{"formula": "PtGe2", "sg": "Pnnm", "xc": "DFT-r2SCAN", "magnetic moment per atom [Bohr magnetons per atom]": 0.0}
{"formula": "Hg2Ru2O7", "sg": "#227", "case": "(2 1 1) facet", "xc": "r2SCAN+rVV10", "E_vac − E_F [eV]": 6.0}
{"formula": "ZrNi2Si2", "sg": "#139", "case": "(1 0 3) facet", "xc": "DFT-r2SCAN", "r2SCAN molecular adsorption energy of NH3 [eV]": -1.12}
{"formula": "B1 strontium monotelluride", "xc": "HSE06 with spin-orbit coupling where it matters, at 300 K", "valence-band DOS effective mass m_d* from HSE06 [m0]": 0.75}
{"formula": "Ga3SiCN3", "sg": "#156", "xc": "DFT-r2SCAN", "remark": "no self-trapped carrier was found", "E_ST (hole) [eV]": 0.00}
{"formula": "Ag2HgGeSe3S", "sg": "Cm", "xc": "r2SCAN+rVV10", "E_form [eV/atom]": -0.2}
{"formula": "LaNi2Si", "sg": "#63", "xc": "DFT-r2SCAN", "V/N [Å3/atom]": 17, "experimental value": "LaNi2Si (R-3m): volume = 17.63 Å³/atom (293 K, diffraction)"}
{"formula": "KLiZnTe2", "sg": "I-4m2", "xc": "DFT-r2SCAN", "incompressibility [GPa]": 23}
{"formula": "PbBi2TeSe3", "sg": "#11", "xc": "DFT-HSE06", "calculated bandgap [eV]": 1.1}
{"formula": "YSiTe3", "sg": "P21/m", "xc": "r2SCAN+rVV10", "V/N [Å3/atom]": 31}
{"formula": "AlB2-type zirconium boride", "sg": "#191", "xc": "r2SCAN+rVV10", "V/N [Å3/atom]": 10, "experimental value": "volume = 10.18 Å³/atom (diffraction)"}
{"formula": "Sr3V2O8", "sg": "R-3m", "xc": "DFT-r2SCAN", "calculated minimum direct energy gap [eV]": 4.24, "experimental value": "optical gap = 3.85 eV (rhombohedral, fundamental absorption boundary, optical absorption)"}
{"formula": "BaPd3Cu2", "sg": "#191", "case": "(10-10) facet", "xc": "DFT-PBEsol", "E_vac − E_F [eV]": 2.7}
{"formula": "Rh4Ga13", "sg": "#12", "xc": "revTPSS", "E_form [eV/atom]": -0.4}
{"formula": "Ag2CdSiS4", "sg": "#31", "case": "Ni substituting for Ag (NiAg)", "xc": "the study of a defect (r2SCAN, against HSE06's band edges)", "defect formation energy at mid-gap under the most favorable growth conditions [eV]": 0.74}
{"formula": "Bi4InSe5S2", "sg": "C2/m", "xc": "r2SCAN+rVV10", "mass per unit volume [g/cm³]": 7.20, "energy relative to competing phases [meV atom⁻¹]": 71, "cohesive energy per atom [eV/atom]": 3.14, "density of states at the Fermi level [per eV per atom]": 0.51}